First-principles data

Formula & Space group & System & observed & Functional & Mean atomic volume [Å^3/atom] \\
\hline
WS3 & Pm-3m & +2.4% biaxial strain in the (111) plane & - & optB88-vdW & 26.2 \\
Ti$_{3}$O & P312, no. 149 & - & Ti3O (P-31c): volume 13.72 Å³/atom (diffraction) & PBEsol & 13.2 \\
Co11Pd3 & P3m1 & -1.2% biaxial strain in the (0001) plane & - & PBEsol & 11.3 \\
wurtzite InSb & P63mc & - & InSb (F-43m): volume 33.98 Å³/atom (diffraction) & PBE+D3(BJ) & 35.4 \\
YRu$_{2}$Si$_{2}$ & I4/mmm, no. 139 & at 12 GPa & - & PBEsol & 15.3 \\
SnSi$_{7}$C$_{8}$ & R3m, no. 160 & - & - & GFN1-xTB (tight binding) & 11.5 \\
TaSiGe$_{2}$ & P3m1, no. 156 & - & - & PET-MAD-S 1.6 (machine-learned potential) & 22.6 \\
C11b niobium disilicide & - & - & NbSi2 (P6222): volume 14.60 Å³/atom (diffraction) & PBE & 14.8 \\
NiAuSi4 & P4/mmm & at 1.5 GPa & - & PBEsol & 15.2 \\
ditantalum pentoxide & Pmmn, no. 59 & - & Ta2O5 (Pmmm): volume 12.73 Å³/atom (diffraction) & PET-MAD-S 1.6 (machine-learned potential) & 13.8 \\
In$_{3}$PSb$_{2}$ & I-4m2, no. 119 & - & - & PBE+D3(BJ) & 32.0 \\
YScMn2O6 & P-3m1 & - & - & PET-OMat-S (machine-learned potential) & 12.2 \\